| Crystal | Space group | Case | Functional | Remark | Highest zone-center phonon [cm⁻¹] | lab value |
|---|---|---|---|---|---|---|
| HfO2 | P42/nmc | - | DFT-PBEsol | without LO-TO splitting | 663 | HfO2 (P21/c): highest zone-centre phonon 773 cm⁻¹ (Raman scattering) |
| lonsdaleite silicon | - | +2.4% uniaxial strain parallel to [1-100] | CHGNet 0.3.0 (machine-learned potential) | without LO-TO splitting | 375 | unstrained Si (4-layer polytype, P63/mmc): highest zone-centre phonon 516 cm⁻¹ (powder, Raman at room temperature) |
| K2NiF4-type barium orthoplumbate | - | pressurized to 20 GPa | vdW-DF-C09 | without LO-TO splitting | 793 | - |
| ScInN2 | R-3m | +2% biaxial strain in the (10-10) plane | DFT-PBEsol | without LO-TO splitting | 558 | - |
| rock-salt magnesium sulfide | Fm-3m | -1.5% uniaxial strain parallel to [001] | DFT-PBEsol | without LO-TO splitting | 281 | unstrained MgS (Fm-3m): highest zone-centre phonon 240 cm⁻¹ (infrared spectroscopy) |
| SiC₂ (silicon dicarbide) | P-3m1 | biaxially strained by +1% in the (0001) plane, cell otherwise fixed | non-SCC DFTB (tight binding) | without LO-TO splitting | 1146 | - |
| half-Heusler zirconium nickel tin | - | under biaxial strain of +1% in the (001) plane | DFT (LDA) | without LO-TO splitting | 227 | - |
| LiScSTe | Pmm2 | - | DFT-PBEsol | without LO-TO splitting | 414 | - |
| potassium scandium oxide (KScO₂) | R-3m | - | PET-OMat-S (machine-learned potential) | without LO-TO splitting | 509 | - |
| Hf₄TiCN₄ | R3m | - | SevenNet-l3i5 (machine-learned potential) | without LO-TO splitting | 565 | - |
| PbSnSSe | R3m | - | DFT-PBE | without LO-TO splitting | 179 | - |
| TiNbRu2 | Fm-3m | - | DFT-r2SCAN | without LO-TO splitting | 217 | - |